| compound | space group | case | functional | remark | result | measured |
|---|---|---|---|---|---|---|
| B5P2AsSb2 | R3m, #160 | ordered R3m structure with 12% unlike-atom pairs | DFT-r2SCAN | - | volume 15 Å³/atom | - |
| RhInCu2 | Pmm2 | on the lattice of RhAgCu2 | PET-OMAD-S (machine-learned potential) | - | shear modulus (Hill average) 65.67 GPa; Young's modulus (Hill average) 177.7 GPa; Poisson's ratio (Hill average) 0.353; longitudinal speed of sound in a polycrystal 5.182 km/s; transverse speed of sound in a polycrystal 2.470 km/s; elastic Debye temperature 349.1 K | - |
| BaSb4O6 | P4/mmm, #123 | lattice fixed to that of BaV4O6 | DFT-HSE06 | - | theoretical band gap 0.0 eV | - |
| BaAu | Pnma, #62 | - | BEEF-vdW | - | volume 35 Å³/atom | volume 32.83 Å³/atom (diffraction) |
| CaCd | Pnma | - | r2SCAN+D4 | - | volume 29 Å³/atom | - |
| Li14MnCuO9 | P3 | +2% biaxial strain in the (0001) plane | DFT-HSE06 | - | largest spin moment on one atom 3.997 μB | - |
| PuRh2Si2 | I4/mmm, #139 | (100)-plane biaxial strain: +3% | MACE-MPA-0 (machine-learned potential) | not the ground state | energy relative to the unstrained cell 17.98 meV/atom; mean in-plane stress, positive in tension 5.463 GPa | - |
| TiNi2Pt | P4/mmm, #123 | - | DFT-PBEsol | - | energy of formation -0.7 eV/atom | - |
| BeAg2SiTe3S | P1, #1 | - | DFT (LDA) | - | mean electron mass 0.29 m_e | - |
| Pb3ZnSnS5 | R3m, #160 | - | DFT-r2SCAN | - | volume 25 Å³/atom | - |
| Pt9AuSn2 | P4/mmm, #123 | - | DFT-r2SCAN | - | lowest optical phonon at the zone centre (negative if imaginary) 42.91 cm⁻¹ | - |
| SrAuBi | I41md, #109 | - | HISS+SOC | doubtful: it includes the strain energy of another functional's geometry | energy relative to the P-6m2 structure 43.95 meV/atom | - |
| PO2 | Im-3, #204 | - | r2SCAN+D4 | - | onset of strong absorption (10 per μm) 4.568 eV; reflectance at 589 nm 9.883 %; refractive index at 589 nm 1.917; extinction coefficient at 589 nm 0.000; refractive index at 193 nm 1.429; extinction coefficient at 193 nm 0.595 | - |
| RbMgCrCl6 | P312, #149 | - | DFT-HSE06 | - | energy of formation -1.8 eV/atom | - |
| BaBiAlS4 | C2/m, #12 | - | TM | doubtful: it includes the strain energy of another functional's geometry | energy of formation -1.2 eV/atom | - |
| BaCaGeS4 | P21/m, #11 | -3% uniaxial deformation along [100] | DFT-r2SCAN | - | hole mass (harmonic mean over directions) 0.794 m_e; energy relative to the unstrained cell 4.013 meV/atom; uniaxial stress, positive in tension -1.565 GPa | - |
| cubic BaMoO3 | - | - | TM | - | energy of formation -2.5 eV/atom | formation enthalpy -1234 kJ/mol |
| CsNa2AsO4 | I-42m, #121 | - | DFT-HSE06 | - | density 3.875 g/cm³; mean distance to the nearest neighbour 2.033 Å; lattice constant a 5.887 Å; mean distance from the Na site to its 4 nearest neighbours 2.401 Å | - |
| Hf4Co2NiPt | Pm, #6 | under 20 GPa | DFT-PBEsol | - | volume 15 Å³/atom | - |
| SrZn2Ga2 | P4/nmm | - | DFT (LDA) | - | theoretical band gap 0.0 eV | - |
| MoCoGaC | P-3m1, #164 | - | AM05 | - | density of states within about 0.2 eV of the Fermi level 0.428 states/eV per atom | - |
| PtSn2Ta2S10 | P-3m1, #164 | lattice fixed to that of PtSn2V2S10 | r2SCAN+D3(BJ) | - | density of states within about 0.4 eV of the Fermi level 0.229 states/eV per atom | - |
| Nb3W3Mo2 | Cmm2, #35 | +2% uniaxial deformation along [100] | DFT-r2SCAN | - | volume 17 Å³/atom | - |
| CeSeF | P63/mmc, #194 | - | DFT-r2SCAN | - | density of states within about 0.2 eV of the Fermi level 1.822 states/eV per atom; spin polarisation near the Fermi level 100 %; largest spin moment on one atom 0.971 μB | - |